ordered Cd₀.₅Zn₀.₅Se (P4̄m2, tetragonal), (001) biaxial strain, ε = +2% by PBEsol => V/N 25 Å³/atom
InB₂N₂P (P3m1, trigonal) by PBEsol => E_f 0.0 eV per atom
InGaAl4N6 (Cm) by PBEsol => E_f -1.1 eV per atom
PbGe₁₅ (P3m1, trigonal) by PET-OMat-S (machine-learned potential) (remark: without LO-TO splitting) => highest optical phonon frequency at Γ 270 cm⁻¹
aluminum (Al) (Fm3̄m, cubic) by MEAM (force field) => shear modulus (VRH average) 29.37 GPa, Young's modulus E in the Hill approximation 78.46 GPa, energy relative to hcp -29.52 meV atom⁻¹, Poisson's ratio (Voigt–Reuss–Hill average) 0.336, longitudinal wave velocity of the polycrystalline aggregate 6.621 km s⁻¹, aggregate shear-wave velocity VS 3.293 km s⁻¹ [lab value: shear modulus 26.5 GPa (fcc, polycrystal), Young's modulus 69 GPa (wire), Poisson's ratio 0.34, longitudinal speed of sound 6300 m/s (typical value), transverse speed of sound 3.04 km/s (298 K)]
ReMo₃S₈ (Imm2, orthorhombic), (010) biaxial strain, ε = +1% by GFN1-xTB (tight binding) => density of states within about 0.4 eV of the Fermi energy 0.236 states/eV per atom
PbHgSe2 (P3m1) by rVV10 (remark: doubtful: the gap is so narrow that the bands may be inverted) => me* 0.12 m_0
Ca3Mg3N4 (P2/m) by PET-OMat-S (machine-learned potential) (remark: without LO-TO splitting) => highest optical phonon frequency at Γ 688 cm⁻¹
ordered Ga₀.₅Al₀.₅As (P3m1, trigonal), (0001) biaxial strain, ε = +1.5% by PBEsol => hole effective mass mh* harmonically averaged over directions 0.161 m_0, strain energy per atom 5.056 meV atom⁻¹, average in-plane stress (σxx + σyy)/2 (tensile > 0) 2.324 GPa
ZnBa₂TeO₆ (Fm3̄m, cubic), (001) biaxial strain, ε = -2% by PBE => strain energy per atom 4.748 meV atom⁻¹, average in-plane stress (σxx + σyy)/2 (tensile > 0) -2.879 GPa
ordered Ga₀.₅Al₀.₅N (P3m1, trigonal), (0001) biaxial strain, ε = -1% by HSE06@PBE => calculated electronic band gap 4.3 eV
R8 Ge (R-3) by Tersoff (force field) (remark: doubtful: it relaxed to a cell whose proportions differ from the given one's by over 8%) => V/N 21 Å³/atom [lab value: Ge (Fd-3m): volume 22.64 Å³/atom (298 K, diffraction)]